Computed values

manganese indium antimonide Mn₆InSb [P6̄m2, hexagonal], (101̄0) surface / r²SCAN / surface energy per unit area 0.88 J/m^2
palladium aluminum oxide Pd₂Al₃O₇ [C2/m, monoclinic] / r²SCAN / density 5.48 g/cm3 / energy above the convex hull of competing phases 326 meV per atom / energy of cohesion 5.18 eV atom⁻¹ / N(E_F) 0.34 per eV per atom
η-Mo₃Mn₃C / r²SCAN / bulk modulus B_0 182 GPa
iron silicide Fe₉Si [P4/mmm, tetragonal] / r²SCAN / formation energy -0.06 eV atom⁻¹
LiAl(CN₂)₂ [Pbcn, orthorhombic] / r²SCAN / cell volume per atom 9.9 Å3/atom
magnesium osmium oxide MgOs₂O₆ [P4₂/mnm, tetragonal] / HSE / site magnetic moment (max.) 1.25 μB / volume magnetization μ_0M 0.00 T / energetic preference for ferromagnetism over the lowest-lying alternative ordering -339 meV per magnetic atom
cotunnite SrF₂ / r²SCAN / bulk modulus B_0 74 GPa [lab value: bulk modulus 74 GPa (powder, diamond-anvil X-ray diffraction)]
indium gallium telluride InGaTe₃ [Cm, monoclinic] / r2SCAN+rVV10 / cell volume per atom 33.6 Å3/atom